First-principles data

| Crystal | Space group | System | Functional | Result | measured |
|---|---|---|---|---|---|
| RbPb2Br5 | I4/mcm | - | revPBE | volume per atom 39 Å^3/atom | volume = 32.05 Å³/atom (diffraction) |
| K3Ta2AsS11 | Cc | - | MS2 | formation energy from the elements -0.9 eV/atom | - |
| orthorhombic palladium disulfide | - | - | vdW-DF3-opt2 | volume per atom 19 Å^3/atom | volume = 18.99 Å³/atom (diffraction) |
| hafnium germanate (HfGeO4) | I41/a | - | rev-vdW-DF2 | rigidity modulus μ of the isotropic aggregate 97.5 GPa; Young's modulus of a randomly oriented polycrystal 256 GPa; ν (polycrystalline) 0.312; C11 418 GPa; C12 172 GPa; C13 137 GPa | - |
| PtTe | R-3m | - | vdW-DF2 | a-axis length 4.126 angstrom; lattice parameter c 21.996 angstrom | a = 3.963, c = 19.983 Å (ZrCl type, monoclinic structure described in idealised rhombohedral symmetry, hexagonal axes) |
| brucite Mg(OH)2 | P-3m1 | on the r2SCAN+rVV10 structure | DFT (r2SCAN) | high-frequency relative permittivity 2.53 | electronic permittivity = 2.5 (brucite, single crystal, along c, square of measured refractive index) |
| 1T-ferrous iodide | - | - | MS2 | site-resolved spin magnetic moment of Fe 0.00 Bohr magnetons | ordered moment = 3.7 μB (for Fe) |
| half-Heusler LaPdBi | - | - | DFT (r2SCAN) | C33 134 GPa; C44 29.9 GPa; C66 29.9 GPa | - |
| EuVO4 | I41/amd | on the r2SCAN structure | PBE0 | theoretical band gap 4.2 eV | - |
| cubic calcium zirconium oxide | Pm-3m | - | RPBE | formation energy from the elements -3.0 eV/atom | CaZrO3 (perovskite, Pnma): formation enthalpy = -1766.9 kJ/mol (298.15 K) |
| NaYbP2S6 | P-1 | - | DFT (PBE) | volume per atom 23 Å^3/atom | - |
| C14 TiCr2 | - | - | AM05 | site-resolved spin magnetic moment of Ti 0.00 Bohr magnetons; site-resolved spin magnetic moment of Cr 0.00 Bohr magnetons | - |
| rock-salt lithium hydride | - | - | r²SCAN+D3 | a-axis length 3.945 angstrom | a = 4.08 Å (NaCl type, 298 K) |
| HfRh | Pm-3m | - | BLYP | formation energy from the elements -0.9 eV/atom | formation enthalpy = -191.6 kJ/mol (experimental value quoted from Topor and Kleppa) |
| CsSmCdSe3 | Cmcm | - | r²SCAN+rVV10 | a-axis length 4.306 angstrom; lattice constant b 15.795 angstrom; lattice parameter c 11.225 angstrom | a = 4.3, b = 15.779, c = 11.201 Å (153 K, diffraction, on the paper's own axes) |
| bowieite (rhodium sesquisulfide) | - | - | revPBE+D3 | volume per atom 15 Å^3/atom | volume = 15.54 Å³/atom (diffraction) |